First-principles data

We ran r2SCAN on MnAl6 (Cmcm) and found that its modulus of rigidity is 69 GPa and its tensile modulus is 165 GPa. We ran PBEsol on Nb<sub>2</sub>WRe<sub>5</sub>N<sub>12</sub> (No. 38) and found that its V/N is 10.9 Å3/atom. Measurements on TlInSe2 (I4/mcm) find a volume of 27.77 Å³/atom (diffraction). When tetragonal TlInSe<sub>2</sub> is calculated with r2SCAN+rVV10, the V/N is 27.9 Å3/atom. We ran r2SCAN on the (0001) surface of SrLaHf2N4 (R-3m) and found that its work function φ is 2.98 eV. When Cs2BiGaGeSe3 (P-1) is calculated with PBEsol, the crystal density is 5.06 g/cc and the E<sub>hull</sub> (compound itself excluded from the hull) is 134 meV per atom. When ZnZrO<sub>3</sub> (No. 148) is calculated with r2SCAN, the formation enthalpy is -2.77 eV/atom. When the (103) surface of LiAgRe2O8 (I-4) is calculated with r2SCAN (remark: perhaps lowered by a distortion), the surface energy is 0.22 J/m². We ran r2SCAN+rVV10 on the (001) face of Ta<sub>11</sub>Pd<sub>20</sub>Hg<sub>8</sub> (No. 59) and found that its surface energy is 0.47 J/m².